SevenNet-l3i5 (machine-learned potential) predicts that Pd8Ag in I4/mmm (under biaxial strain of +3.6% in the (001) plane) has a strain energy of 11.75 meV/atom and an avg. in-plane stress (+ = tension) of 2.898 GPa.
r2SCAN meta-GGA predicts that AlIrLi2 in I4/mmm (cell parameters taken from MgIrLi2) has an average distance from each atom to its closest neighbor of 2.706 Å and an average nearest-neighbor distance at the 12-coordinate Al site of 2.739 Å.
PBEsol+DMFT gives YMn2P2 in I4/mmm a maximum long-time d-shell magnetic moment in the paramagnetic phase of 0.660 μ_B, a max. instantaneous d moment of 1.979 μ_B and a m*/m_band of 1.724.
DD-RSH-CAM predicts that Y6WO12 in R-3 has a theoretical electronic band gap of 5.5 eV.
GGA-PBEsol predicts that SrCoHgGa2 in P4/mmm has an average DOS within approximately ±0.2 eV of the Fermi level of 0.595 states/eV per atom.
SevenNet-0+D3(BJ) (machine-learned potential) gives Cu2Al2SiGeSe8 in C2 a polycrystalline shear modulus in the Voigt-Reuss-Hill approximation of 20.17 GPa, an E_VRH of 52.51 GPa, a VRH Poisson's ratio of 0.301, a polycrystalline longitudinal sound velocity of 3.859 km/s, a polycrystalline transverse sound velocity of 2.058 km/s and a Debye temperature (elastic) of 241.6 K.
r2SCAN meta-GGA predicts that Tl3VO4 in Imm2 has an average volume per atom of 20 A^3/atom.
r2SCAN meta-GGA gives K2SrPbI6 in Fm-3m an average volume per atom of 52 A^3/atom.
v2-sregTM predicts that Sc4In3S in Cmmm has an average DOS within approximately ±0.2 eV of the Fermi level of 0.568 states/eV per atom.
rev-vdW-DF2 gives 1T-TiSe2 an average DOS within approximately ±0.2 eV of the Fermi level of 0.335 states/eV per atom, a mean Fermi speed of 3.756 10⁵ m/s, a polycrystalline shear modulus in the Voigt-Reuss-Hill approximation of 27.09 GPa, an E_VRH of 66.10 GPa, an elastic constant C11 of 112.7 GPa and an elastic constant C12 of 25.01 GPa. When TiSe2 (P-3m1) is measured, the C11 is 120 GPa and the C12 is 42 GPa.
HSE06 hybrid DFT gives SrCaTi2O6 in Pmn21 a theoretical lowest direct bandgap of 3.748 eV.
r2SCAN+D3(BJ) predicts that HfTe2 in P63mc (remark: doubtful) has a c-axis length of 13.73 Å.
DFT-LDA predicts that Cs2KVBr6 in Fm-3m has a magnetic moment per atom of 0.2 μ_B/atom.
HISS predicts that Ir2PtAl3 in Cmmm (remark: doubtful: the average over energy may be far from the value at the Fermi level itself, and can even change the other way) has an average DOS within approximately ±0.2 eV of the Fermi level of 0.166 states/eV per atom.
GGA-PBEsol gives pyrochlore Y2Ru2O7 (under uniaxial strain of -1% in the [001] direction) (remark: doubtful) an average volume per atom of 12 A^3/atom.
GGA-PBEsol gives Ba3Ni2O6 in I4/mmm (under biaxial strain of -2.4% in the (100) plane) a magnetic moment per atom of 0.1 μ_B/atom.
r2SCAN meta-GGA predicts that Y2Sn3 in Cmcm has an average volume per atom of 28 A^3/atom.
r2SCAN meta-GGA predicts that RuGa2 in P4/mmm has an elastic constant C13 of 115.1 GPa, an elastic constant C33 of 221.9 GPa, an elastic constant C44 of 43.55 GPa, a VRH Poisson's ratio of 0.322, a polycrystalline longitudinal sound velocity of 4.903 km/s and a polycrystalline transverse sound velocity of 2.514 km/s.
PET-OMat-S (machine-learned potential) gives PbSiGe2 in Pmm2 an average volume per atom of 27 A^3/atom.
r2SCAN meta-GGA gives SrBaHf2O6 in P4/mmm (remark: doubtful) a hole effective mass (harmonic mean over directions) of 1.258 m_e.
MS2 predicts that HfTe3 in P4/nmm (remark: doubtful) has an average DOS within approximately ±0.2 eV of the Fermi level of 0.635 states/eV per atom.
GGA-PBEsol gives PtAg5 in C2/m a ΔE_f of 0.0 eV per atom.
rMS-RPBEl predicts that CoRhCl6 in R-3 (at 3 GPa) has an average DOS within approximately ±0.2 eV of the Fermi level of 0.839 states/eV per atom, a degree of spin polarisation around E_F of -14.00 % and a maximum site-projected spin moment of 2.567 μ_B.
HSE06+D3(BJ) predicts that C3H9In in P42/n (pressure: 1.5 GPa) has an average volume per atom of 9 A^3/atom. In the lab, C3H9In (P42/n) at ambient pressure shows a volume of 10.27 Å³/atom (100 K, diffraction).
DFT-LDA gives Mn2Ge in P63/mmc (spins ferromagnetic) an average DOS within approximately ±0.4 eV of the Fermi level of 0.905 states/eV per atom, a degree of spin polarisation around E_F of -16.63 % and a maximum site-projected spin moment of 2.552 μ_B.
r2SCAN meta-GGA gives ZrTiV3Ni in R3m a ΔE_f of -0.1 eV per atom.
GGA-PBEsol gives V3Fe4 in I4/mmm (under biaxial strain of -2% in the (001) plane) (remark: doubtful) a theoretical electronic band gap of 0.0 eV.
r2SCAN meta-GGA gives Rb2AgAuH6 in I4/mmm a theoretical lowest direct bandgap of 2.205 eV.
r2SCAN meta-GGA gives Na5NpO6 in C2/m a minimum first-shell coordination distance d_min of O of 1.997 Å and a longest center-to-vertex distance in the O coordination polyhedron of 2.045 Å.
MS2 predicts that W4S3Se5 in Pm has a theoretical electronic band gap of 1.1 eV.
rev-vdW-DF2 gives GaB2N2Sb in Fmm2 (remark: doubtful: it relaxed to a cell whose proportions differ from the given one's by over 8%) an average volume per atom of 15 A^3/atom.
HSE06 hybrid DFT gives C40 TiSi2 in P6222 (pressure: 4.5 GPa) a theoretical electronic band gap of 0.0 eV. In experiments on TiSi2 (Fddd) at ambient pressure, the band gap is 0 eV (a metal, no gap).